DFT results

orthorhombic RbC8 (space group Fddd, #70), ε_[010] = -1.2%, uniaxial
functional: DFT-PBE
remark: doubtful
density of states within about 0.4 eV of the Fermi level: 0.187 states/eV per atom

orthorhombic GeS2 (space group Ibam, #72)
functional: DFT (LDA)
volume: 23.7 Å³/atom
experiment: GeS2 (I-42d): volume 22.88 Å³/atom (diffraction)

GaAlPSb (space group Pmm2)
functional: DFT (LDA)
remark: without LO-TO splitting
top optical phonon: 405 cm-1

orthorhombic TiVSiGe (space group Pmm2, #25)
functional: SevenNet-l3i5 (machine-learned potential)
remark: doubtful: it relaxed to a cell whose proportions differ from the given one's by over 8%
shear modulus (Hill average): 49.59 GPa
Young's modulus (Hill average): 134.2 GPa